{"compound": "C₁₆H₁₂N₂O", "space_group": "P1̄, No. 2", "method": "r2SCAN+rVV10", "atomic volume [A^3/atom]": 9.5}
{"compound": "Pt₅Ti₄Zn", "space_group": "P4/mmm, No. 123", "method": "r2SCAN", "atomic volume [A^3/atom]": 15.1}
{"compound": "Cr₂GeK₂S₆", "space_group": "C2/m, No. 12", "method": "r2SCAN", "atomic volume [A^3/atom]": 21.9}
{"compound": "Cu₇Te₄", "space_group": "P3̄m1, No. 164", "method": "r2SCAN", "atomic volume [A^3/atom]": 19.7, "measured": "Cu7Te4 (P3m1): volume = 19.49 Å³/atom (diffraction)"}
{"compound": "AlCdGaS₃Te", "space_group": "P1, No. 1", "method": "r2SCAN+rVV10", "atomic volume [A^3/atom]": 24.9}
{"compound": "Ir₄La₉O₂₄Rb", "space_group": "I4/m, No. 87", "method": "r2SCAN", "atomic volume [A^3/atom]": 14.1, "measured": "volume = 14.04 Å³/atom (diffraction)"}
{"compound": "C₂CuSY₄", "space_group": "P6̄m2, No. 187", "method": "r2SCAN", "atomic volume [A^3/atom]": 19.4}
{"compound": "MgCd(NO₂)₄·2H₂O", "space_group": "C2/c, No. 15", "method": "r2SCAN", "atomic volume [A^3/atom]": 11.8, "measured": "volume = 11.95 Å³/atom (diffraction)"}
{"compound": "Ag₂Pd₃Se₆", "space_group": "C2/m, No. 12", "method": "r2SCAN", "atomic volume [A^3/atom]": 21.2}
{"compound": "B₆CrY₂", "space_group": "Pbam, No. 55", "method": "r2SCAN", "atomic volume [A^3/atom]": 10.6}
{"compound": "Sc6Sb3AsSe2", "space_group": "C2/m", "method": "r2SCAN", "atomic volume [A^3/atom]": 22.9}
{"compound": "AlSnTa₆", "space_group": "Pm3̄, No. 200", "method": "r2SCAN", "atomic volume [A^3/atom]": 18.0}